Simulation summary

Compound  Symmetry  System  Method  Remark  Highest zone-center phonon [cm-1]  lab value
In2Te5  I4/m  -  DFT-LDA  without LO-TO splitting  192  -
BAl2Sb3  I-4m2  -  GGA-PBEsol  without LO-TO splitting  497  -
TmFe2In  Fm-3m  -  GGA-PBEsol  without LO-TO splitting  190  -
InAlO3  R32  -  MACE-MPA-0+D3(BJ) (machine-learned potential)  without LO-TO splitting  672  -
Al2NP  P3m1  under uniaxial strain of -2.4% in the [1-100] direction  PW91  doubtful: the k-mesh, or the interpolation on it, may be too coarse; without LO-TO splitting  632  -
ZrTiN2  P4/mmm  -  r²SCAN  without LO-TO splitting  565  -
ordered Al0.5Ga0.5P  P-4m2  under uniaxial strain of -2.25% in the [110] direction  GGA-PBEsol  without LO-TO splitting  437  -
NaBeAs  F-43m  -  GGA-PBE  without LO-TO splitting  425  -
4H-Ge  P63/mmc  -  PET-MAD-S 1.6 (machine-learned potential)  without LO-TO splitting  288  Ge (Fd-3m): highest zone-centre phonon = 301 cm⁻¹ (Raman spectroscopy)
Ag3Al4  I4/mmm  -  PET-OMAD-S (machine-learned potential)  without LO-TO splitting  297  -
NaCl-type CsI  -  (001) in-plane biaxial strain of +3%, no out-of-plane cell relaxation  GGA-PBEsol  without LO-TO splitting  64  unstrained CsI (Pm-3m): highest zone-centre phonon = 63.71 cm⁻¹ (measured phonon dispersion)
IrAl  Pm-3m  on the lattice of FeAl  SevenNet-l3i5 (machine-learned potential)  without LO-TO splitting  379  -